Computed values

Calculations on Ba35GeO36 [P3m1, No. 156] with r2SCAN meta-GGA yield a shear modulus of 25 GPa and a Young's modulus of 68 GPa. In experiments on BaAl2Te4 (P4/nbm), the volume is 34.77 Å³/atom (diffraction). Calculations on BaAl2Te4 [Cccm, No. 66] with r²SCAN+rVV10 yield a volume of 35.2 Å³ per atom. With r2SCAN meta-GGA, we obtain for CsSc4SnO2Te2 [P4/mmm] a net magnetic moment of 0.00 μB per atom. With HSE06 hybrid DFT, we obtain for PbZrO3 [Amm2, No. 38] a theoretical band gap of 3.69 eV. Calculations on MoGaSi [Fdd2, No. 43] with r2SCAN meta-GGA yield a formation energy of -0.26 eV per atom. Calculations on CsRa2Nb3O10 [P4/mmm, No. 123] with r2SCAN meta-GGA yield a shear modulus of 48 GPa and a Young's modulus of 122 GPa. With r²SCANh, we obtain for Ru2Ta3O10 [P42/mnm, No. 136] a volume of 11.3 Å³ per atom. With r²SCAN+rVV10, we obtain for BiInO2F2 [Pbcm, No. 57] a theoretical band gap of 3.51 eV. Calculations on zinc-blende RuC with r2SCAN meta-GGA yield a bulk modulus of 276 GPa. With the RPA on the rivals' mixture (on r²SCAN's orbitals), we obtain for Li2ScHfN3 [P21/m, No. 11] an energy above the rivals' mixture by the RPA of 7 meV per atom. Calculations on LaGaSn [P3m1, No. 156] with r2SCAN meta-GGA yield a shear modulus of 41 GPa and a Young's modulus of 100 GPa. With r2SCAN meta-GGA, we obtain for CuHf31N32 [Pm-3m, No. 221] (treated as non-magnetic) a formation energy of -1.82 eV per atom. With r2SCAN meta-GGA, we obtain for the (0001) surface of CsRbSn2O3 [R-3m, No. 166] (remark: may be polar) a surface energy of 0.43 J/m². With DFT (PBEsol), we obtain for Hf2NbMo2C4H [C2/m] a density of 10.52 g/cm³, an energy above competing phases of 95 meV/atom and a states at Fermi level of 0.35 per eV per atom. Calculations on SiS2 [Fdd2, No. 43] with r²SCAN+rVV10, without spin-orbit coupling, averaged at 300 K, over all directions yield a mean hole mass of 5.37 mₑ. With r2SCAN meta-GGA, we obtain for scheelite SrWO4 a net magnetic moment of 0.00 μB per atom. Calculations on MgPdTeO6 [P312, No. 149] with DD-RSH-CAM with spin-orbit coupling yield a theoretical band gap of 4.53 eV. With r²SCAN+rVV10, we obtain for Ca5Cu2Ga2As4S2 [P63mc, No. 186] a formation energy of -1.29 eV per atom. Calculations on ScTi2Tc2 [R-3m] with r2SCAN meta-GGA yield a shear modulus of 67 GPa and a Young's modulus of 174 GPa. With r2SCAN meta-GGA, we obtain for Rb9ScRh8Sn12O42 [P-1, No. 2] a net magnetic moment of 0.00 μB per atom. Calculations on Ba3IrC [Pmmm, No. 47] with r2SCAN meta-GGA yield a shear modulus of 12 GPa and a Young's modulus of 30 GPa. With r2SCAN meta-GGA, we obtain for the (011) surface of ZrMnAl [Imma, No. 74] a surface energy of 1.84 J/m². Calculations on Hf6ReZn5 [Cmmm] with DFT (PBEsol) yield a volume of 17.3 Å³ per atom. With r2SCAN meta-GGA, we obtain for the (101) surface of W4Ni2Rh3Ir7 [Pm, No. 6] (treated as non-magnetic) a surface energy of 3.17 J/m².